Computed values

DFT (r2SCAN) run on InCrO₂ (No. 166) finished: volume = 12.7 Å³ per atom
DFT (PBEsol) run on AgTlTe (No. 187) finished: volume = 28.9 Å³ per atom; vs expt.: AgTlTe (Pnma): volume = 27.44 Å³/atom (diffraction)
BEEF-vdW run on CsCaP (No. 129) finished: volume = 35.9 Å³ per atom
r²SCAN-L run on CaLuNO (No. 51) finished: volume = 16.1 Å³ per atom
rev-vdW-DF2 run on Zr2PdIn (P4/mmm) finished: volume = 20.0 Å³ per atom
rev-vdW-DF2 run on HfSe₂ (No. 166), +1.5% equibiaxial strain in (0001) finished: volume = 26.4 Å³ per atom
DFT (r2SCAN) run on CdTe (P63/mmc) finished: volume = 28.6 Å³ per atom; vs expt.: CdTe (F-43m): volume = 34.01 Å³/atom (diffraction)
GFN1-xTB (tight binding) run on InAl₃P₃As (No. 38), under 0.5 GPa pressure finished: volume = 22.4 Å³ per atom